Simulation summary

| Compound | Space group | Case | Functional | Remark | Result | experimental value |
|---|---|---|---|---|---|---|
| face-centered cubic niobium | - | - | WC | - | average volume per atom 18 Å³ per atom | Nb (Im-3m): volume 18.07 Å³/atom (diffraction) |
| HfWO₅ | I4mm | - | DFT-PBEsol | - | average volume per atom 19 Å³ per atom | - |
| Ru4Pt | I4/mmm | - | PET-OMat-S (machine-learned potential) | - | Hill shear modulus 145.4 GPa; Young's modulus (Voigt–Reuss–Hill average) 369.4 GPa; c11 530.0 GPa; c12 81.28 GPa; c13 194.1 GPa; c33 414.3 GPa | - |
| SiC₃ | P4̄m2 | - | GFN1-xTB (tight binding) | - | Hill shear modulus 221.7 GPa; Young's modulus (Voigt–Reuss–Hill average) 538.5 GPa; c11 602.4 GPa; c12 77.44 GPa; c13 212.7 GPa | - |
| ZrW₄Ti₃Si₈ | Pm | - | DFT (LDA) | - | DOS within ~0.4 eV of EF 0.623 states/eV per atom; highest spin magnetic moment among all atomic sites 0.002 Bohr magnetons | - |
| cubic lanthanum manganite | - | - | DFT-PBE | - | average volume per atom 12 Å³ per atom | LaMnO3 (Pnma): volume 12.24 Å³/atom (298 K, diffraction) |
| iron(III) tantalate | F222 | - | PET-OMat-S (machine-learned potential) | - | K0 167 GPa | - |
| BaCaFe₂O₆ | P4/mmm | - | SevenNet-l3i5 (machine-learned potential) | - | K0 118 GPa | - |
| Sc₂InGaO₆ | P3̄m1 | +2% (0001) biaxial strain | r²SCAN0 | - | calculated bandgap 4.5 eV | - |
| Ca₄PBiO | I4mm | +0.5% (100) biaxial strain | DFT-PBE | - | calculated bandgap 1.1 eV | - |
| In3GaSb4 | R3m | - | DFT-r2SCAN | without LO-TO splitting | highest phonon wavenumber at q = 0 (without LO–TO splitting) 207 cm^-1 | - |
| silver thioarsenite | R3c | -3.6% (0001) biaxial strain | DFT-PBE | - | calculated lowest direct band-gap energy E_dir 1.268 eV | unstrained Ag3AsS3 (R3c): smallest direct gap 2.17 eV (optical absorption) |